Simulation summary

compound  space group  system  theory  remark  result  measured
trigonal Al₃P₂Sb  P3m1, no. 156  -  r2SCAN meta-GGA  -  lowest zone-center optical phonon frequency (negative if imaginary) 66.83 cm⁻¹; mean κ_lat (T = 300 K) 35.34 W/m-K; in-plane (⊥ c) lattice thermal conductivity at 300 K 43.21 W/m-K; c-axis lattice thermal conductivity at 300 K 19.61 W/m-K; directionally averaged lattice thermal conductivity at 300 K without isotope scattering 35.88 W/m-K  -
MoN2  P-6m2  at 8 GPa  r2SCAN meta-GGA  -  average volume per atom 9.3 Å3/atom  -
hexagonal aluminium antimonide  P6₃/mmc, no. 194  +2% biaxial strain in the (0001) plane, other dimensions held  DFT-LDA  without LO-TO splitting  ω_max(Γ) 276 cm⁻¹  unstrained AlSb (F-43m): highest zone-centre phonon = 319 cm⁻¹ (infrared reststrahlen reflectivity)
CdAu2Sn  Pm  on the lattice of MgAu2Sn  HSE06 hybrid DFT  -  electronic density of states near the Fermi level (within about 0.2 eV) 0.268 states/eV per atom; ⟨v_F⟩ 10.35 10⁵ m/s  -
epsilon-indium(II) selenide  -  +1% uniaxial strain along [11-20]  MACE-MPA-0+D3(BJ) (machine-learned potential)  without LO-TO splitting  ω_max(Γ) 222 cm⁻¹  unstrained InSe (P-6m2): highest zone-centre phonon = 226 cm⁻¹ (Raman scattering)
tetragonal CaFeMnP₂  I-4m2, no. 119  -  r2SCAN meta-GGA  -  elastic tensor component C33 88.88 GPa; elastic tensor component C44 75.38 GPa; VRH Poisson's ratio 0.178; polycrystalline longitudinal sound velocity 6.376 km s⁻¹; transverse sound velocity v_t of the polycrystalline aggregate 3.991 km s⁻¹; Debye temperature from elastic wave velocities 534.0 K  -
trigonal Ba₂Zn₂O₂SeTe  P3m1, no. 156  -  r2SCAN+D3(BJ)  -  hole effective mass m_h* harmonically averaged over directions 0.359 mₑ  -
TaNi6Cd  P4/mmm  -  DFT (PBEsol)  without LO-TO splitting  ω_max(Γ) 261 cm⁻¹  -
rhombohedral Li₂NaInCl₆  R3, no. 146  -  DFT (PBEsol)  -  elastic tensor component C33 44.61 GPa; elastic tensor component C44 11.60 GPa; VRH Poisson's ratio 0.304; polycrystalline longitudinal sound velocity 3.900 km s⁻¹; transverse sound velocity v_t of the polycrystalline aggregate 2.070 km s⁻¹; Debye temperature from elastic wave velocities 247.0 K  -
tetragonal Zr₄SeS₃  I4mm, no. 107  -  LAK  -  electronic density of states near the Fermi level (within about 0.4 eV) 0.574 states/eV per atom  -
rhombohedral CdIn₂SnO₆  R3, no. 146  -  r2SCAN meta-GGA  without LO-TO splitting  ω_max(Γ) 621 cm⁻¹  -
monoclinic PtAu₃  C2/m, no. 12  +2.4% biaxial strain in the (001) plane  r2SCAN meta-GGA  -  lowest zone-center optical phonon frequency (negative if imaginary) 45.57 cm⁻¹  -
hexagonal LuSH  P6₃/mmc, no. 194  -  r2SCAN meta-GGA  -  ΔH_f -1.69 eV/atom  -
trigonal Nb₆CN₂  P-31m, no. 162  -  MS-PBEl  -  calculated electronic band gap 0.00 eV  -
rhombohedral GaAlN₂  R3m, no. 160  -1% uniaxial strain along [11-20]  HSE06+BSE  -  n at 589 nm including e–h interaction 2.373  -
zinc-blende ZnS  -  -  vdW-DF3-opt1  -  average volume per atom 19.3 Å3/atom  volume = 20.51 Å³/atom (diffraction)
orthorhombic ZrAgAl  Amm2, no. 38  -  r2SCAN meta-GGA  -  average volume per atom 18.6 Å3/atom  -
monoclinic NbAl₅  Cm, no. 8  -  r2SCAN meta-GGA  -  average volume per atom 16.2 Å3/atom  -
tetragonal PbSnSe₂  P4/mmm, no. 123  +1.6% biaxial strain in the (001) plane, other dimensions held  BEEF-vdW  without LO-TO splitting  ω_max(Γ) 84 cm⁻¹  -
tetragonal Ag₃InSb₂  I4/mmm, no. 139  -  HSE06 hybrid DFT  without LO-TO splitting  ω_max(Γ) 173 cm⁻¹  -
orthorhombic Al₅PAs₃Sb  Imm2, no. 44  -  PET-OMAD-S (machine-learned potential)  without LO-TO splitting  ω_max(Γ) 407 cm⁻¹  -
SnGe5P6  Cm  at 1.5 GPa  SCAN+rVV10  -  calculated electronic band gap 0.00 eV  -
orthorhombic Pb₂AlNbO₆  Pmm2, no. 25  -  DFT (PBEsol)  without LO-TO splitting  ω_max(Γ) 713 cm⁻¹  -
triclinic Fe₈Ga₂AlZn  P-1, no. 2  -  DFT (PBEsol)  -  electronic density of states near the Fermi level (within about 0.4 eV) 0.549 states/eV per atom; spin polarization P close to the Fermi level -7.69 %; shear modulus (VRH average) 70.41 GPa; polycrystalline Young's modulus (Hill) 186.6 GPa; highest zone-center phonon frequency of the computed cell 365.9 cm⁻¹; largest on-site spin moment 2.268 μB  -
orthorhombic platinum digermanide  Pnnm, no. 58  +1.2% uniaxial strain along [001]  r2SCAN+SOC  -  electronic density of states near the Fermi level (within about 0.2 eV) 0.377 states/eV per atom  -
tetragonal Sr₂Co₂GaGe  P4mm, no. 99  -  SevenNet-l3i5 (machine-learned potential)  -  lowest zone-center optical phonon frequency (negative if imaginary) 71.73 cm⁻¹  -
GaB2P3  P3m1  +0.8% biaxial strain in the (0001) plane  r2SCANh  -  average volume per atom 14.4 Å3/atom  -
rhombohedral VAlO₂  R-3m, no. 166  -  PBEsol+DMFT  -  largest screened d-shell local moment in the paramagnetic phase 1.202 μB; largest instantaneous d-shell moment m_inst 1.986 μB; quasiparticle mass enhancement 1/Z 2.811  -
Ta4AlSi  I422  -  vdW-DF2  -  ΔH_f -0.27 eV/atom  -
rhombohedral SrRuCdH₆  R3m, no. 160  -  AM05  -  lowest zone-center optical phonon frequency (negative if imaginary) 93.51 cm⁻¹  -
orthorhombic BeCd₃Te₄  Amm2, no. 38  -  r2SCAN meta-GGA  -  lowest zone-center optical phonon frequency (negative if imaginary) 26.44 cm⁻¹; mean κ_lat (T = 300 K) 3.550 W/m-K; directionally averaged lattice thermal conductivity at 300 K without isotope scattering 3.612 W/m-K  -
rhombohedral YInSe₂  R-3m, no. 166  -  DFT (PBEsol)  -  hole effective mass m_h* harmonically averaged over directions 0.187 mₑ; shear modulus (VRH average) 25.43 GPa; polycrystalline Young's modulus (Hill) 63.62 GPa; elastic tensor component C11 74.44 GPa; elastic tensor component C12 19.99 GPa  -